First-principles data

At the vdW-DF3-opt1 level, Sn2PbSi5 in P-42m (uniaxial strain ε = -2.25% along [001]) shows a calculated band gap of 0.00 eV.
At the HISS level, WRu2Cu in Fm-3m shows a calculated band gap of 0.00 eV.
According to r2SCAN+D4, monoclinic Ga2S3 in Cc (+1.2% biaxial strain in the (001) plane) has a calculated band gap of 2.31 eV. Experimentally, unstrained Ga2S3 (Cc) has a band gap of 2.8 eV.
According to PBEsol+DMFT, Ni3ZnC in Pm-3m (+0.8% biaxial strain in the (001) plane) has a calculated band gap of 0.00 eV.
At the revPBE0 level, CaMg2Sb2 in P-3m1 (+1.5% uniaxial strain along [11-20], other dimensions held) shows a calculated band gap of 1.89 eV.
According to GW (G0W0 from LDA), fluorite-type strontium chloride in Fm-3m ((111) plane strained biaxially by -2.4%) has a calculated band gap of 7.62 eV. In experiments on unstrained SrCl2 (Fm-3m), the band gap is 7.5 eV (Cl K and L2).
According to TM, Cd2Pb2SSe2Te in Amm2 has a calculated band gap of 0.72 eV.
At the MS2 level, YMgAl in Imma (on the lattice of CaMgAl) shows a calculated band gap of 0.00 eV.
At the DD-RSH-CAM+SOC level, Mg4SeTe3 in I-42m (+0.8% biaxial strain in the (001) plane) shows a calculated band gap of 3.39 eV.
According to SOGGA, MgScZnNi in F-43m has a calculated band gap of 0.00 eV.
According to HSE06, M'-type yttrium tantalate ((100) plane strained biaxially by +2%) has a calculated band gap of 5.72 eV. Experimentally, unstrained YTaO4 (P2/c) has a band gap of 5.1 eV (powder, absorption edge and luminescence excitation).
At the HSE06 level, Al5AsSb4 in I-4 (at 0.5 GPa) shows a calculated band gap of 1.80 eV.